Calculated properties

compound & space group & case & functional & remark & volume [Å³ per atom] & experiment \\
\hline
intermetallic AgZnIn2 & R-3m, no. 166 & - & r²SCAN & - & 20.6 & - \\
intermetallic PtAgRu6 & P4/mmm, no. 123 & - & HSE & - & 13.9 & - \\
magnesium beryllium cadmium telluride Mg2BeCd3Te6 & P3m1, no. 156 & -0.5% (0001) biaxial strain & HSE & - & 32.4 & - \\
MoW6 & C2/m & at 3 GPa & GGA-PBEsol & - & 15.5 & - \\
lead mercury sulfide PbHg2S3 & P3m1, no. 156 & - & MS0 & - & 28.9 & - \\
CuAsN2 & I-42d, no. 122 & - & vdW-DF2 & - & 12.6 & - \\
CuAl2 (copper dialuminide) & I4/mmm, no. 139 & - & LDA & - & 13.8 & CuAl2 (I4/mcm): volume = 14.96 Å³/atom (diffraction) \\
MoReS2Te2 & Imm2, no. 44 & -0.8% (001) biaxial strain & r²SCAN & - & 22.0 & - \\
TaW2C2 & P63/mmc & - & PET-OMat-S (machine-learned potential) & - & 12.7 & - \\
FePSe & P21/c, no. 14 & -1.5% uniaxial deformation along [001] & HSE & - & 14.0 & - \\
Ge2HfCl7F & Cm & - & r²SCAN+rVV10 & - & 25.3 & - \\
strontium manganese tungsten oxide Sr2MnWO6 & P21/c, no. 14 & - & GGA-PBEsol & not the ground state & 12.6 & volume = 12.92 Å³/atom (diffraction) \\
CoPtSi4 & P4/mmm & - & LAK & - & 14.2 & - \\
CuO & R3m & - & r²SCAN & - & 11.2 & CuO (C2/c): volume = 10.13 Å³/atom (diffraction) \\
Sr2Pt4Si3 & I-4m2 & -3% biaxial strain in the (100) plane & MACE-MPA-0 (machine-learned potential) & - & 19.3 & - \\
Mg3Hg2STe4 & R3m, no. 160 & - & GGA-PBEsol & - & 31.6 & - \\